Computed values

tetragonal Cd1 In2 O4 (I4_1/amd, No. 141), Sb_{Cd}, substitution level 1/4 / MACE-MPA-0 (machine-learned potential) / substitution energy: 1.11 eV
tetragonal Al2 Co1 Ni1 (P4/mmm, No. 123), (110) slab, d_slab = 6.0 Å / DFT-PBEsol / surface energy: 2.09 J/m²
V2S2SeTe (P3m1), neutral V vacancy (next to 6 S), 36-atom cell / PBE+D3(BJ) / mean outward shift of the defect site's first shell of neighbours: -0.015 Å / largest shift of a host atom: 0.446 Å
CoNiCu (I4mm) / DFT (r2SCAN) (remark: doubtful: it includes the strain energy of another functional's geometry) / formation energy: 0.07 eV per atom
beta-NaS (P6_3/mmc, No. 194), P_{S}, +1% biaxial strain in the (0001) plane, 1/16 doping / DFT-PBEsol / substitution energy: 1.78 eV
monoclinic Mo1 N1 W1 (P2/m, No. 10), (110) slab, d_slab = 4.9 Å / PET-OMat-S (machine-learned potential) / surface energy: 1.76 J/m²
trigonal Mo1 Se2 Ta1 Te2 (P3m1, No. 156), neutral Te_{Se} (next to 3 Mo), 24-atom cell, chemical potentials of the pure elements / rev-vdW-DF2 / formation energy: 0.46 eV
ZrMoS4 (Pmmn), Hf substituting for Zr, 1 in 4 / PET-MAD-S 1.6 (machine-learned potential) (remark: doubtful: it includes the strain energy of another functional's geometry) / substitution energy: 0.02 eV
rhombohedral S1 Se1 W1 (R3m, No. 160), 2D slab, 2-layer slab / PBE+D3(BJ) / electron effective mass: 0.64 electron masses
orthorhombic Si3 Sn1 (Fmm2, No. 42) / DFT-PBE / formation energy: 0.19 eV per atom
Au1 Sn1, slab cut parallel to the (10-10) plane, ~12 Å thick / DFT-PBE / lattice constant a: 4.414 Å / lattice constant b: 5.660 Å / mean distance to the nearest neighbour: 2.842 Å / height between the outermost atoms: 9.745 Å
Zn2SSe (P3m1), (11-20) surface, 3.9 Å film / HSE06@PBE / computed smallest direct gap: 4.025 eV
InGaAs2 (P3m1), Al substituting for Ga, under -1.5% of biaxial strain in the (0001) plane, 1 in 9 / DFT-PBE (remark: doubtful) / substitution energy: -0.28 eV
rhombohedral Al2 Ga1 In1 O6 (R3, No. 146), neutral Va_{Ga}, 40-atom cell, chemical potentials of the pure elements / DFT-PBE / formation energy: 8.58 eV
rhombohedral Bi1 Ga2 O6 Y1 (R3, No. 146) / MACE-MPA-0 (machine-learned potential) / bulk modulus: 123 GPa
monoclinic Co1 Ir1 (C2/m, No. 12) / MACE-MPA-0 (machine-learned potential) / formation energy: 0.02 eV per atom
Mg2GeSiN4 (P21), C substituting for N (site 4 of 4), 1 in 16 / HSE06@PBE / computed widest gap near the Fermi level: 2.453 eV / computed gap between filled and empty levels: 1.934 eV / net spin moment of the cell: 1 μB / largest spin moment on one atom: 0.220 μB
monoclinic C4 Ge7 Sn1 (Cm, No. 8), Ga_{C} (site 2 of 4), doped with 12.5% gallium / DFT-PBEsol / density of states within about 0.4 eV of the Fermi level: 0.135 states/eV per atom
orthorhombic Mo1 N2 Ti1 (Pmm2, No. 25) / DFT (r2SCAN) / density of states within about 0.4 eV of the Fermi level: 0.113 states/eV per atom
orthorhombic Cd4 Hg1 Se5 (Imm2, No. 44) / DFT (r2SCAN) / hole mass (harmonic mean over directions): 0.202 m_e
Nb2O5 (C2/m) / DFT-PBE (remark: doubtful) / volume: 18.2 Å³ per atom; vs experiment: Nb2O5 (C2/c): volume 11.91 Å³/atom (diffraction)
trigonal As2 Ga3 Sb1 (P3m1, No. 156), (11-20) slab, d_slab = 8.4 Å / AM05 / ionization energy: 4.70 eV
CoNiSi2 (Pmc21), (010) surface, 5.8 Å film / DFT-PBEsol / mean distance to the nearest neighbour: 2.210 Å / distance between the film's outermost nuclei: 4.778 Å / shortest distance between two atoms: 2.180 Å
orthorhombic GeS (Pnma, No. 62) / rev-vdW-DF2 / electron effective mass: 0.27 electron masses